DFT results

Bi2 Fe1 Mn1 O6 (R3), biaxial ε_∥ = -1.5%, (0001) plane | GGA-PBEsol | density of states within about 0.2 eV of the Fermi level 0.386 states/eV per atom | spin polarisation near the Fermi level -97.91 % | largest spin moment on one atom 3.462 μB | energy relative to the unstrained cell 4.561 meV/atom | mean in-plane stress, positive in tension -4.066 GPa
As1 Ga2 Rh5 (Pbam), biaxial ε_∥ = +0.5%, (100) plane | GGA-PBEsol | longest distance from Ga to its first shell of neighbours 2.948 Å | strain normal to the (100) plane -0.614 %
Ge2 Te5 Y2 (P-3m1), biaxial ε_∥ = +1.5%, (0001) plane | HSE06@PBE | computed band gap 1.3 eV
Si2 W1 (Fm-3m) | LAK (remark: doubtful: it includes the strain energy of another functional's geometry) | energy relative to the MoSi2 type structure 950.1 meV/atom
Ag1 Cu2 Sn1 (Pm), under uniaxial strain of +1.2% in the [001] direction | r²SCAN (remark: doubtful) | energy relative to the unstrained cell 0.312 meV/atom
C3 Si2 Sn1 (I-4m2), ε_biax = +2.4% in the (001) plane, all other strains zero | GGA-PBEsol | hole mass (harmonic mean over directions) 0.417 m_e | mean in-plane stress, positive in tension 9.642 GPa
ordered Zr0.25Hf0.75O2 (Cm) | GGA-PBEsol | volume 14 Å³ per atom
AgAlPt2F12 (P-1) | PET-MAD-S 1.6 (machine-learned potential) | shear modulus (Hill average) 18.43 GPa | Young's modulus (Hill average) 45.76 GPa | Poisson's ratio (Hill average) 0.241 | longitudinal speed of sound in a polycrystal 2.993 km/s | transverse speed of sound in a polycrystal 1.748 km/s | elastic Debye temperature 245.7 K
La1 Pd5 (P6/mmm), biaxial ε_∥ = -1.5%, (0001) plane | SCAN | volume 18 Å³ per atom [observed: unstrained La1 Pd5 (P6/mmm): volume 17.97 Å³/atom (diffraction)]
Ca1 Cd2 Mg2 O6 Zn1 (Cm) | r2SCAN+D3(BJ)-ATM | mean electron effective mass 0.29 electron masses
Ge5 Si1 (Imm2) | r²SCAN | lowest optical phonon at the zone centre (negative if imaginary) 85.65 cm⁻¹
Mo1 Nb3 W4 (Cmm2) | GGA-PBE | lattice constant a 3.212 Å | lattice constant b 4.546 Å | lattice constant c 18.36 Å | density 13.75 g/cm³ | mean distance to the nearest neighbour 2.752 Å | shortest distance from W to its first shell of neighbours 2.724 Å
Au1 Co1 Sn2 (P3m1) | GGA-PBEsol | density of states within about 0.4 eV of the Fermi level 0.666 states/eV per atom
ordered Sn0.125Ge0.75Si0.125 (Cm), biaxial ε_∥ = -3%, (001) plane | LAK | density of states within about 0.2 eV of the Fermi level 0.010 states/eV per atom
Nb1 Se3 Te1 W1 (P3m1), biaxial ε_∥ = +2.25%, (0001) plane | DFT-LDA | computed band gap 0.0 eV
Hg2 Mg1 Se6 Zn3 (Cc) | GGA-PBEsol | volume 25 Å³ per atom
Bi1 O2 Sc1 Te1 (I4mm), biaxial ε_∥ = -1%, (110) plane | GGA-PBEsol (remark: without LO-TO splitting) | highest zone-center phonon frequency 491 cm⁻¹
ordered GaAs0.75Sb0.25 (Amm2) | GGA-PBEsol (remark: doubtful) | shear modulus (Hill average) 37.75 GPa | Young's modulus (Hill average) 94.58 GPa | Poisson's ratio (Hill average) 0.253 | Vickers hardness (empirical estimate) 5.700 GPa | longitudinal speed of sound in a polycrystal 4.606 km/s | transverse speed of sound in a polycrystal 2.650 km/s
Mn2 O13 Sb2 Sn4 (Imm2) | PBE+U | largest spin moment on one atom 3.280 μB
hexagonal CdS | DFT-LDA | volume 24 Å³ per atom [observed: volume 25.12 Å³/atom (diffraction)]
Cd6 Hg1 Te7 (R3m) | GGA-PBE (remark: doubtful: the gap is so narrow that the bands may be inverted) | mean electron effective mass 0.03 electron masses
ordered Sc0.8In0.2N (R-3m), under uniaxial strain of -0.75% in the [11-20] direction | r²SCAN | volume 12 Å³ per atom
B5 P6 Sc1 (Amm2) | rev-vdW-DF2 | density 2.428 g/cm³ | mean distance to the nearest neighbour 1.908 Å | lattice constant a 6.472 Å | lattice constant b 3.265 Å | lattice constant c 18.44 Å | mean distance from the Sc site to its 3 nearest neighbours 2.334 Å
O6 Re1 Sr2 Zn1 (Fm-3m) | GGA-PBE | formation energy -2.1 eV per atom